Within LDA, rhombohedral AlBN2 [R3m] is found to have a theoretical minimum direct energy gap of 3.803 eV.
Within HSE06, tetragonal Cl6InSeTl [I-4] (-2.4% axial strain in the [001] direction) is found to have a theoretical minimum direct energy gap of 3.131 eV.
trigonal Cd5PbS4Se2 [P3m1] was studied in PBEsol, where its theoretical minimum direct energy gap equals 0.871 eV.
cubic AlAuLiSc [F-43m] was studied in HSE06, where its theoretical minimum direct energy gap equals 1.496 eV.
K2ZrO3 [Cmmm] was studied in HSE06, where its theoretical minimum direct energy gap equals 3.982 eV.
Within HSE06, RbK3O2 [P-4m2] is found to have a theoretical minimum direct energy gap of 3.006 eV.
orthorhombic InO4Ta [Cmmm] was studied in PBEsol, where its theoretical minimum direct energy gap equals 2.437 eV.
ZnLu2O4 [Fd-3m] was studied in mBJ, where its theoretical minimum direct energy gap equals 4.342 eV.
trigonal Al5As5GaSb [P3m1] ((0001)-plane biaxial strain: -3%) was studied in TPSSh, where its theoretical minimum direct energy gap equals 0.994 eV, its strain energy per atom equals 22.50 meV atom⁻¹ and its mean in-plane stress (negative in compression) equals -5.166 GPa.
I3F [Cmc21] was studied in r²SCAN+D3(BJ), where its theoretical minimum direct energy gap equals 1.600 eV.
tetragonal Ge2Si3Sn [I-4m2] (-2.4% axial strain in the [001] direction) was studied in HSE06, where its theoretical minimum direct energy gap equals 0.700 eV, its strain energy per atom equals 4.386 meV atom⁻¹ and its uniaxial stress (tension positive) equals -2.478 GPa.
trigonal Al2GaN3 [P-3m1] (at 4 GPa) was studied in r2SCAN, where its theoretical minimum direct energy gap equals 4.908 eV. In the lab, Al2GaN3 (alloy, P63mc) shows a band gap of 4.87 eV (film, optical transmittance and reflectance).
rhombohedral S2Sb2Te [R-3m] (under biaxial strain of +1.5% in the (0001) plane, other dimensions fixed) was studied in HSE06+D3(BJ), where its theoretical minimum direct energy gap equals 1.275 eV.
Within HSE06, HfTiSn2C4 [P3m1] (-1% biaxial strain in the (11-20) plane) is found to have a theoretical minimum direct energy gap of 2.053 eV.
hexagonal BN [P-6m2] (-1.5% axial strain in the [1-100] direction) was studied in HSE06, where its theoretical minimum direct energy gap equals 5.902 eV. In the lab, BN (hexagonal (h-BN), P63/mmc) shows a smallest direct gap of 6.45 eV (film, doped, 300 K, photocurrent excitation spectroscopy).
orthorhombic AgS2Y [P2_12_12_1] was studied in DD-r²SCANH, where its theoretical minimum direct energy gap equals 2.844 eV.